Crystal; Symmetry; Case; Theory; Remark; Volume [Å³/atom]; measured
hexagonal Au3InSb; P-6m2; -; r2SCAN meta-GGA; -; 22.3; -
Be2SSe; P-4m2; -; r2SCAN meta-GGA; -; 15.8; -
Ga5N4Sb; Cm; -; MACE-MPA-0 (machine-learned potential); -; 14.3; -
trigonal AlGa5PSb5; P3m1; -; DFT (PBEsol); -; 27.2; -
B2 YZn; Pm-3m; at 1 GPa; DFT (PBEsol); -; 21.5; YZn (Pm-3m) at ambient pressure: volume = 22.56 Å³/atom (diffraction)
orthorhombic AgS3Sb; Cmcm; -; MACE-MPA-0 (machine-learned potential); -; 22.6; -
LiO3; Imm2; -; BLYP; -; 10.3; volume = 9.78 Å³/atom (diffraction)
trigonal Sn2Te6Zr; P-31m; -; optB88-vdW; -; 32.4; -
trigonal In2Mg2Se3Te2; P-3m1; -; DFT-LDA; -; 26.9; -
trigonal Mg6S5Se; P-3m1; -; DFT (PBEsol); -; 17.9; -
cubic CSe2; Pa-3; -; vdW-DF2; -; 33.2; -
BaCdCuAs2; I-4m2; -; r²SCAN+SOC; -; 23.6; -
cubic Ag3Ga; Pm-3m; +0.8% biaxial strain in the (111) plane; DFT (PBEsol); -; 16.5; -
rhombohedral F3La3SSe2; R32; -; optPBE-vdW; -; 21.3; -
rhombohedral As2Ga7Sb5; R3m; at 4 GPa; PET-OMAD-S+D3(BJ) (machine-learned potential); -; 24.4; -
orthorhombic As2Ga3InSb2; Amm2; at 4 GPa; PBEsol+D3; -; 25.5; -
LaHSe2; P21/m; -; r²SCAN+D3(BJ); -; 24.7; -
orthorhombic Al4As2InP3; Imm2; -; r2SCAN meta-GGA; -; 22.4; -
tetragonal PbSe5Sn4; I4/m; -; MACE-MPA-0 (machine-learned potential); -; 28.2; -
orthorhombic Te4VW; Amm2; -; r²SCAN+rVV10; -; 25.9; -
Cu2HgIn2S5; Cm; -; HSE06 hybrid DFT; -; 22.4; -
hexagonal SZn; -; at 4 GPa; Stillinger-Weber (force field); -; 19.0; SZn (P63mc) at ambient pressure: volume = 19.81 Å³/atom (diffraction)
monoclinic CoMo6W; C2/m; -; HSE03; not the ground state; 15.1; -
tetragonal BaLiNaO4Sn; I-4; -; SCAN+rVV10; -; 14.7; -